YScSe (yttrium scandium selenide) (space group P4/nmm), (001) in-plane biaxial strain of -0.8%
functional: DFT-r2SCAN
strain normal to the (001) plane: 0.468 %

indium bismuthide (InBi) (space group P-6m2), +1% strain applied along the [0001] axis
functional: TM
remark: doubtful: it relaxed to a cell whose proportions differ from the given one's by over 8%
volume: 28 Å³/atom
measured: unstrained InBi (P4/nmm): volume = 29.88 Å³/atom (diffraction)

cyanogen (C2N2) (space group Pbca), (001) in-plane biaxial strain of -1%
functional: GW (G₀W₀@r2SCAN)
calculated band gap: 9.0 eV

Ti8MoWNi6 (space group I4/mmm)
functional: MACE-MPA-0 (machine-learned potential)
energy of formation: -0.3 eV/atom

SrTaSbO6 (space group P312)
functional: DFT-HSE06
calculated band gap: 4.7 eV

YSc4Pt5 (space group P4/mmm)
functional: DFT (LDA)
remark: doubtful
density of states within about 0.2 eV of the Fermi level: 0.531 states/eV per atom

TiVCo4 intermetallic (space group F-43m)
functional: DFT-r2SCAN
density of states within about 0.2 eV of the Fermi level: 0.918 states/eV per atom
spin polarisation near the Fermi level: -47.32 %
largest spin moment on one atom: 1.514 μB

La4PtSeS2 (space group Cmmm)
functional: PET-MAD-S 1.6 (machine-learned potential)
volume: 27 Å³/atom

CoAu4Cu5 intermetallic (space group P3m1)
functional: DFT-PBEsol
density of states within about 0.2 eV of the Fermi level: 0.480 states/eV per atom
spin polarisation near the Fermi level: -35.27 %
largest spin moment on one atom: 1.773 μB

Y2FePt3Si4 (space group P-4m2)
functional: DFT (LDA)
remark: doubtful: it includes the strain energy of another functional's geometry
energy of formation: -1.1 eV/atom

orthorhombic PVO4 (space group Cmcm), moments aligned ↑↑↓↓
functional: DFT-PBEsol
mean distance to the nearest neighbour: 1.607 Å

Hf2TiW3C2 (space group P3m1), +1.5% biaxial strain in the (0001) plane
functional: DFT-r2SCAN
volume: 15 Å³/atom

HfZrIr6B (hafnium zirconium iridium boride) (space group F-43m), (001) in-plane biaxial strain of +1.5%
functional: DFT-PBEsol
density of states within about 0.2 eV of the Fermi level: 0.391 states/eV per atom
energy relative to the unstrained cell: 9.856 meV/atom
mean in-plane stress, positive in tension: 7.408 GPa

FePt6Cu intermetallic (space group I4/mmm)
functional: DFT-PBEsol
net moment: 0.0 μB/atom
measured: FePt6Cu (alloy, Pm-3m): saturation moment per atom = 0.5125 μB (5 K, SQUID magnetization at 5 T)

C10H8BrP3O2 (space group P21/m)
functional: TASK
calculated band gap: 2.9 eV

GdGa2 intermetallic (space group P6/mmm)
functional: DFT-r2SCAN
volume: 21 Å³/atom
measured: volume = 21.30 Å³/atom (diffraction)

C2H4N2Se2 (space group P2_1/c)
functional: HSE06+D3(BJ)
calculated smallest direct gap: 2.668 eV
hole mass (harmonic mean over directions): 1.234 m_e

PbCd3SeTe3 (space group Pmm2)
functional: DFT-PBEsol
volume: 35 Å³/atom

NiPbH6 (nickel lead hydride) (space group R-3m)
functional: optB88-vdW
shear modulus (Hill average): 24.82 GPa
Young's modulus (Hill average): 63.07 GPa
Poisson's ratio (Hill average): 0.270
longitudinal speed of sound in a polycrystal: 3.605 km/s
transverse speed of sound in a polycrystal: 2.022 km/s

B20-type manganese monogermanide, +3% strain applied along the [001] axis
functional: HSE12s
calculated band gap: 0.0 eV
measured: unstrained MnGe (P213): band gap = 0 eV (a metal, no gap)

Ge4SSe6Te (space group P3m1), same cell size and shape as Pt4SSe6Te
functional: HSE06+D3(BJ)
remark: doubtful: it relaxed to a cell whose proportions differ from the given one's by over 8%
calculated band gap: 0.0 eV

Ni2AuCuIn2 intermetallic (space group P-6m2)
functional: DFT-HSE06
remark: without LO-TO splitting
top optical phonon: 215 cm-1

V15Mn (space group Cmmm)
functional: DFT-PBEsol
density of states within about 0.4 eV of the Fermi level: 1.465 states/eV per atom

SnPb2STe2 (space group C2/m), Immm site ordering
functional: RPA@r2SCAN
energy relative to the Imm2 order: 12.64 meV/atom

Rh3Pt2Ni (space group C2/m)
functional: DFT-r2SCAN
energy of formation: 0.0 eV/atom

IrCo2Ni8 intermetallic (space group C2/m), uniaxial [010] strain of -3%, laterally clamped
functional: DFT-PBEsol
density of states within about 0.4 eV of the Fermi level: 1.341 states/eV per atom
spin polarisation near the Fermi level: -40.68 %
largest spin moment on one atom: 1.703 μB
energy relative to the unstrained cell: 10.44 meV/atom
uniaxial stress, positive in tension: -10.35 GPa

La3Rh2CdGa2 (space group Amm2)
functional: PET-OMAD-S (machine-learned potential)
remark: without LO-TO splitting
top optical phonon: 178 cm-1

W2MoRh intermetallic (space group R-3m), same cell size and shape as W2MoCo
functional: DFT-HSE06
density of states within about 0.2 eV of the Fermi level: 0.850 states/eV per atom
mean Fermi velocity: 4.886 10⁵ m/s

Hg2Mg5S4Se3 (space group R3m), +3% biaxial strain in the (11-20) plane
functional: DFT-HSE06
calculated smallest direct gap: 0.991 eV
energy relative to the unstrained cell: 11.62 meV/atom
mean in-plane stress, positive in tension: 2.535 GPa

ordered Sn0.5Ge0.25Si0.25 (space group R-3m)
functional: DFT-PBEsol
density of states within about 0.2 eV of the Fermi level: 0.162 states/eV per atom

CoAu2CuSn4 intermetallic (space group P3m1)
functional: DFT-r2SCAN
density of states within about 0.2 eV of the Fermi level: 0.407 states/eV per atom

PtZrTiSe6 (platinum zirconium titanium selenide) (space group Cm)
functional: r2SCAN+rVV10
mean distance from the Pt site to its 6 nearest neighbours: 2.541 Å